BLYP predicts that rynersonite (CaTa₂O₆) has a static dielectric constant of 52.0. As measured, CaTa2O6 (phase not stated) has a static permittivity of 21.2 (microwave dielectric ceramic).

vdW-DF-cx predicts that Zr2Ga in I4/mcm has a formation enthalpy of -0.50 eV per atom. Experiment gives Zr2Ga (I4/mcm) a formation enthalpy of -160.2 kJ/mol (powder, high-temperature direct synthesis calorimetry).

DFT (r2SCAN) gives Na₂Ti₂As₂O in I4/mmm a volume per atom of 17.9 Å3/atom.

an optimally tuned hybrid with spin-orbit coupling predicts that orthorhombic perovskite LaScO₃ (geometry: r2SCAN) has a calculated direct band gap of 6.38 eV. Experimentally, LaScO3 (Pnma) has a band gap of 6.0 eV (onset of optical conductivity).

hybrid DFT (HSE06) gives CsSCN in Pnma (remark: from a calculation that gave no moduli) an elastic stiffness constant C11 of 17.7 GPa, an elastic stiffness constant C12 of 4.2 GPa, an elastic stiffness constant C13 of 11.0 GPa, an elastic stiffness constant C33 of 20.9 GPa, an elastic stiffness constant C44 of 0.4 GPa and an elastic stiffness constant C66 of 1.8 GPa.

DFT (r2SCAN) predicts that andradite garnet Ca₃Fe₂Si₃O₁₂ has a formation enthalpy of -2.88 eV per atom. Experimentally, it has a formation enthalpy of -5771 kJ/mol (andradite, 298.15 K).

HSE06, corrected for spin-orbit coupling gives CsInTe₂ in C2/c a calculated energy band gap of 1.96 eV. Measurements on CsInTe2 (I4/mcm) find a band gap of 2.16 eV.

optB88-vdW predicts that Ti₃AlC₂ in P6₃/mmc has a polycrystalline shear modulus G of 126 GPa, a polycrystalline Young's modulus E of 299 GPa, an isotropic transverse contraction ratio of 0.185, an elastic stiffness constant C11 of 352 GPa, an elastic stiffness constant C12 of 76.0 GPa and an elastic stiffness constant C13 of 70.2 GPa. When Ti3AlC2 (P63/mmc) is measured, the shear modulus is 124 GPa, the Young's modulus is 297 GPa and the Poisson's ratio is 0.2 (295 K, pulse-echo ultrasound).